{"compound": "HfVBr6", "space_group": "P-31m, No. 162", "method": "r2SCAN+D3(BJ)", "cell volume per atom [Å³ per atom]": 30}
{"compound": "C2F6O3", "space_group": "P-1, No. 2", "system": "under 6 GPa", "method": "r2SCAN+rVV10", "cell volume per atom [Å³ per atom]": 9, "experiment": "C2F6O3 (P-1) at ambient pressure: volume = 12.73 Å³/atom (diffraction)"}
{"compound": "ramsdellite TiO2", "system": "ε_biax = +2.4% in the (100) plane", "method": "DFT (PBEsol)", "cell volume per atom [Å³ per atom]": 12, "experiment": "unstrained TiO2 (Pnma): volume = 11.43 Å³/atom (diffraction)"}
{"compound": "TiWCu", "space_group": "P4/nmm, No. 129", "system": "ε_biax = +1.2% in the (110) plane", "method": "PET-MAD-S 1.6 (machine-learned potential)", "cell volume per atom [Å³ per atom]": 15}